DFT results

Task: estimate the r²SCAN result for Cr$_{3}$Te$_{2}$S$_{2}$ (C2/m).
Answer: enthalpy of formation -0.7 eV atom⁻¹

Q: What does r2SCAN+rVV10 give for Cu$_{9}$S$_{5}$ (R$\bar{3}$m)?
A: The magnetization M is 0.0 Bohr magnetons per atom.

Task: estimate the HSE06+D3 result for ordered Hg$_{0.2}$Cd$_{0.8}$Te (R3m).
Answer: theoretical E$_{g}$ 1.1 eV
Measurements on Hg0.2Cd0.8Te (alloy, F-43m) find a band gap of 1.05 eV (300 K, optical transmission).

Task: estimate the r²SCAN result for the (150) facet of ZnZr$_{2}$C (Cmcm).
Answer: electron work function 3.7 eV

Q: What does r²SCAN give for Sn$_{3}$Mn$_{2}$O$_{8}$ (P6$_{3}$mc)?
A: The site magnetic moment (max.) is 4.15 μB, the saturation magnetization is 0.00 T and the energetic preference for ferromagnetism over the lowest-lying alternative ordering is -17 meV per magnetic atom.

Task: estimate the TASK result for monoclinic CsSnCl3 (P21/c).
Answer: theoretical energy difference ΔE$_{g}$ between the smallest direct and fundamental band gaps in TASK 0.00 eV

Task: estimate the r²SCAN result for Ruddlesden-Popper Sr2ZrO4 (I4/mmm).
Answer: density 5.07 g/cm3 and cohesive energy 6.33 eV atom⁻¹

Q: What does r²SCAN give for the (100) facet of Zn$_{4}$NiZr (Pmma) (non-spin-polarized)?
A: The surface energy is 1.5 J/m².

Q: What does HSE06 give for AlNaSe$_{2}$ (I4/mcm)?
A: The theoretical E$_{g}$ is 3.2 eV.

Task: estimate the r2SCAN+rVV10 result for Zr$_{3}$In$_{2}$Te$_{6}$ (C2/m).
Answer: bulk elastic modulus 33 GPa

Task: estimate the r²SCAN result for LaSi (Cmcm).
Answer: enthalpy of formation -0.8 eV atom⁻¹
Experiment gives LaSi (Pnma) a formation enthalpy of -130 kJ/mol (298 K).

Q: What does r²SCAN give for LiLa12Co6 (Im-3)?
A: The enthalpy of formation is 0.0 eV atom⁻¹.

Q: What does revTPSS give for CoMn (P4/mmm)?
A: The theoretical E$_{g}$ is 0.0 eV.

Task: estimate the r²SCAN result for Al$_{2}$Fe$_{15}$Nd$_{2}$ (R$\bar{3}$m) (remark: 4f moments left out).
Answer: magnetization M 2.0 Bohr magnetons per atom

Task: estimate the r²SCAN result for Nb$_{2}$TaC$_{2}$ (R$\bar{3}$m).
Answer: theoretical E$_{g}$ 0.0 eV

Q: What does r²SCAN give for the (210) facet of A15 IrTi$_{3}$ (Pm$\bar{3}$n)?
A: The surface energy is 2.2 J/m².